Simulation summary

compound; symmetry; system; functional; result; experiment
Ca4Ni3(CN)2C; C2/m; -; r2SCAN meta-GGA; "elastic constant (C44) 29.6 GPa; elastic constant (C55) 73.0 GPa; elastic constant (C66) 19.8 GPa; elastic constant (C15) -32.4 GPa; elastic constant (C25) 7.9 GPa; elastic constant (C35) -10.7 GPa"; -
Ti2Nb5Rh; Pbam; -; r2SCAN meta-GGA; "colour CIELAB (L*) 82; colour CIELAB (a*) 1; colour CIELAB (b*) 5; colour CIELAB (C*) 5"; -
HfSnSi2O7; C2; -; r2SCAN shifted to the HSE06 gap; "onset of direct absorption at 1 per μm 4.18 eV; theoretical onset above band gap 0.02 eV; onset of direct absorption at 10 per μm 4.68 eV; direct absorption at 589 nm 0.00 per μm; efficiency of an ideal solar cell 0.5 μm thick by direct absorption 0.0 %"; -
FeNi6Rh; P-6m2; -; r2SCAN meta-GGA; "nearest neighbours (Ni–Ni) 2.47 Å; nearest neighbours (Ni–Rh) 2.51 Å; nearest neighbours (Fe–Ni) 2.52 Å"; -
V2Ru3Ir3; Pm; -; r2SCAN meta-GGA; resistivity times mean free path along worst axis 12.5 ×10⁻¹⁶ Ω m²; -
Mg6Zn5Sn; Immm; 119Sn Mössbauer parameters; r2SCAN meta-GGA; "isomer shift against CaSnO3 or SnO2 (Sn) 2.18 mm/s; quadrupole splitting (Sn) 0.28 mm/s; field gradient Vzz (Sn) -3.06 ×10²¹ V/m²; field gradient's asymmetry (Sn) 0.81"; -
La8Zn2Ga; C2/m; -; r2SCAN meta-GGA; "unscreened plasma energy of free electrons 2.35 eV; least unscreened plasma energy over polarisations 2.05 eV; lowest plasmon 10.79 eV; plasmonic quality −ε1/ε2 at 633 nm 0.45; sunlight absorbed by an opaque piece 32 %; daylight through a 10 nm film 19 %"; -
La2NiIr3Sb4; P-4m2; -; r2SCAN meta-GGA; "unscreened plasma energy of free electrons 3.56 eV; least unscreened plasma energy over polarisations 2.42 eV; lowest plasmon 15.77 eV; sunlight absorbed by an opaque piece 49 %; daylight through a 10 nm film 35 %; width of hyperbolic range 0.00 eV"; -
RuRh2IrGa4; R-3m; -; r2SCAN meta-GGA; "colour CIELAB (L*) 75; colour CIELAB (a*) -1; colour CIELAB (b*) 1; colour CIELAB (C*) 1"; -
Mg4RhIn3; P4/mmm; -; r2SCAN meta-GGA; theoretical band gap 0.00 eV; -
Ti2PdCu; P4/mmm; -; r2SCAN meta-GGA; states at the Fermi level 0.78 per eV per atom; -
Ba2CuAl; Amm2; -; r2SCAN meta-GGA; "electrons per atom (filled shells, Ba 5p) 6.0; band centre from the Fermi level (filled shells, Ba 5p) -14.23 eV; electrons per atom (filled shells, Cu 3d) 9.8; band centre from the Fermi level (filled shells, Cu 3d) -2.79 eV; electrons per atom (filled shells, Al 3p) 3.3; band centre from the Fermi level (filled shells, Al 3p) -1.24 eV"; -
La6Co2Ga; Immm; -; r2SCAN meta-GGA; "colour CIELAB (L*) 81; colour CIELAB (a*) 1; colour CIELAB (b*) 0.00; colour CIELAB (C*) 1"; -
NaTaSeS; P63mc; -; r2SCAN + SOC; "valence spin splitting 0.00 meV; conduction spin splitting 45 meV"; -
Ba3SrMg; C2/m; -; r2SCAN meta-GGA; "elastic constant (C11) 18.4 GPa; elastic constant (C12) 5.4 GPa; elastic constant (C13) 7.5 GPa; elastic constant (C22) 18.7 GPa; elastic constant (C23) 7.7 GPa; elastic constant (C33) 15.5 GPa"; -
SrCaCuSe3; Cmcm; -; r2SCAN+rVV10; "reflectance (450 nm) 16 %; reflectance (550 nm) 11 %; reflectance (633 nm) 6 %; reflectance (650 nm) 6 %"; -
KPdBrF2; Cmcm; -; r2SCAN meta-GGA; "nearest neighbours (Pd–F) 1.99 Å; nearest neighbours (K–F) 2.65 Å; nearest neighbours (Pd–Br) 2.70 Å"; -
RbLiMoCl6; C2; -; r2SCAN+U+rVV10 shifted to the HSE06 gap; "theoretical onset above band gap 0.12 eV; onset of direct absorption at 10 per μm 3.10 eV; direct absorption at 589 nm 0.00 per μm; efficiency of an ideal solar cell 0.5 μm thick by direct absorption 18.2 %"; -
LaPd2Si2; P4/nmm; -; r2SCAN meta-GGA; "permittivity at 633 nm (ε1) -2.3; permittivity at 633 nm (ε2) 12"; -
LiInSnO4; Imma; -; r2SCAN meta-GGA; "electron mass (along a) 0.34 m_e; electron mass (along c) 0.35 m_e; electron mass (along b) 0.36 m_e"; -
CsLiPb2Cl6; P1; -; r2SCAN shifted to the HSE06 gap + SOC; "refractive index at 589 nm (at 26° from b) 1.97; refractive index at 589 nm (at 34° from a) 2.03; refractive index at 589 nm (at 38° from c) 2.12"; -
Hf3CrPt12; P4/mmm; -; r2SCAN meta-GGA; "plasma frequency 3.10 eV; rms Fermi velocity 3.32 ×10⁵ m/s; resistivity times mean free path 20.7 ×10⁻¹⁶ Ω m²; lowest plasma frequency 2.47 eV; highest plasma frequency 3.37 eV; resistivity times mean free path along best axis 17.2 ×10⁻¹⁶ Ω m²"; -
TiGa3; Pm-3m; -; r2SCAN meta-GGA; "colour CIELAB (L*) 78; colour CIELAB (a*) -8; colour CIELAB (b*) 2; colour CIELAB (C*) 8"; -
KBiZn2Cl8; R-3; -; r2SCAN shifted to the HSE06 gap + SOC; "onset of direct absorption at 1 per μm 3.52 eV; theoretical onset above band gap 0.07 eV; onset of direct absorption at 10 per μm 3.84 eV; direct absorption at 589 nm 0.00 per μm; efficiency of an ideal solar cell 0.5 μm thick by direct absorption 1.1 %"; -
Ca2LaYSe4; P2/m; -; r2SCAN+rVV10; "colour CIELAB (L*) 38; colour CIELAB (a*) 8; colour CIELAB (b*) -1; colour CIELAB (C*) 8"; -
LaZn3As3; R-3; -; r2SCAN meta-GGA; volume 22.7 Å³/atom; LaZn3As3 (Pnma): volume 21.41 Å³/atom (296 K, diffraction)
K6MoBr12; R-3; -; r2SCAN+rVV10; "energy above hull 143 meV/atom; cohesive energy 2.86 eV/atom; density 2.71 g/cm³"; -
GdCo2B2; I4/mmm; -; r2SCAN meta-GGA; "site moments (Gd) 7.06 μB; site moments (Co) -0.07 μB"; ordered moment 6.8 μB (for Gd, 6 K, neutron powder diffraction)
NaCuC2; P4/mmm; -; r2SCAN meta-GGA; "electron density of states mass 0.69 m_e; effective density of conduction states at 300 K 1.4e+19 per cm³; distance to the next conduction band 3.71 eV; hole mass 1.6 m_e; hole density of states mass 2.0 m_e; effective density of valence states at 300 K 7.3e+19 per cm³"; -
Ti4TaC4; I4/m; -; r2SCAN meta-GGA; "absorption of a small sphere in water (400 to 700 nm) 15 μm²/μm³; absorption of a small sphere in water (700 to 1350 nm) 4.6 μm²/μm³"; -
K2Re3C2N2Se5; P21/c; -; r2SCAN meta-GGA; "nearest neighbours (C–N) 1.17 Å; nearest neighbours (Re–C) 2.08 Å; nearest neighbours (Se–Se) 2.38 Å; nearest neighbours (Re–Se) 2.52 Å; nearest neighbours (K–N) 2.75 Å"; -
Y2MnB10; Pbam; -; r2SCAN meta-GGA; resistivity times mean free path along worst axis 113 ×10⁻¹⁶ Ω m²; -